Li5Mg3GeN5 (space group P1)
functional: DFT (r2SCAN)
calculated energy band gap: 2.86 eV

BeMn2TeF4 (space group No. 81)
functional: r2SCAN+U
calculated energy band gap: 2.54 eV

ZnNiCoScO5 (space group No. 156)
functional: r2SCAN+U
calculated energy band gap: 0.74 eV

Al2O3 (space group No. 83)
functional: hybrid DFT (HSE06)
calculated energy band gap: 6.43 eV
expt.: Al2O3 (R-3c): band gap = 8.8 eV

CaBi2SnO8 (space group C2/m)
functional: hybrid DFT (HSE06)
calculated energy band gap: 1.17 eV

Ag18Au4Cd16Zn11S10 (space group No. 115)
functional: hybrid DFT (HSE06)
calculated energy band gap: 0.00 eV

BaLaTaO5 (space group P212121), no spin
functional: DFT (r2SCAN)
calculated energy band gap: 4.48 eV

Be2C (space group No. 194)
functional: r2SCANh
calculated energy band gap: 2.05 eV

Mn2WO7 (space group P3)
functional: r2SCAN+U+rVV10
calculated energy band gap: 0.94 eV

Ca3MnN3 (space group No. 63)
functional: DFT (r2SCAN)
calculated energy band gap: 0.45 eV

IrSi (space group No. 198)
functional: DFT (r2SCAN)
calculated energy band gap: 0.00 eV

ZrRuO4 (space group P-1)
functional: DFT (r2SCAN)
calculated energy band gap: 0.00 eV